crystal & symmetry & case & theory & volume per atom [Å³/atom] & experiment \\
\hline
Al$_{2}$GaN$_{2}$Sb & P2$_{1}$, monoclinic & - & PET-OMat-S (machine-learned potential) & 15.3 & - \\
ordered Ga$_{0.5}$Al$_{0.5}$Bi & P3m1, trigonal & - & WC & 32.5 & - \\
ordered MgSe$_{0.25}$Te$_{0.75}$ & P-4m2, tetragonal & (100) biaxial strain, ε = +0.75% & MACE-MPA-0 (machine-learned potential) & 32.6 & - \\
BaPbTi2O6 & P4/mmm & - & PET-OMAD-S (machine-learned potential) & 12.3 & - \\
CoF$_{4}$Mn & Cmm2, orthorhombic & -1.6% strain applied along the [010] axis & MACE-MPA-0 (machine-learned potential) & 13.2 & - \\
baria & P4/nmm, tetragonal & - & PBE+D3(BJ) & 20.4 & - \\
Hg2SeTe & P-4m2 & -4.5% uniaxial strain along [001] & PBE & 33.4 & - \\
CdAl2Se4 & Fd-3m & - & PBE & 23.5 & CdAl2Se4 (I-4): volume 25.20 Å³/atom (diffraction) \\
ordered Mg$_{0.5}$Zn$_{0.5}$O & Pmn2$_{1}$, orthorhombic & (001) biaxial strain, ε = +1.6% & PET-OMat-S (machine-learned potential) & 12.5 & - \\
indium monoiodide & Cmcm, orthorhombic & at 1.5 GPa & SevenNet-0 (machine-learned potential) & 34.8 & InI (Cmcm) at ambient pressure: volume 37.20 Å³/atom (diffraction) \\
MoN$_{5}$Nb$_{2}$Ti$_{2}$ & Cm, monoclinic & (001) biaxial strain, ε = +2.4% & PET-OMAD-S (machine-learned potential) & 10.2 & - \\
1T-platinum(IV) selenide & P-3m1, trigonal & (0001) biaxial strain, ε = +2% & PBE+D3(BJ) & 20.1 & unstrained PtSe2 (P-3m1): volume 20.18 Å³/atom (diffraction) \\
Br$_{5}$CsPbSn & Fmmm, orthorhombic & - & PET-MAD-S 1.6 (machine-learned potential) & 35.5 & - \\
AlGaO$_{3}$ & Cm, monoclinic & - & PBEsol & 10.0 & - \\
cubic strontium titanium trioxide & Pm-3m, cubic & (111) biaxial strain, ε = -3% & PBE & 11.8 & unstrained SrTiO3 (Pm-3m): volume 11.85 Å³/atom (diffraction) \\
Al$_{2}$As$_{3}$BiGa$_{2}$ & Pm, monoclinic & (001) biaxial strain, ε = +3% & PBE & 27.2 & - \\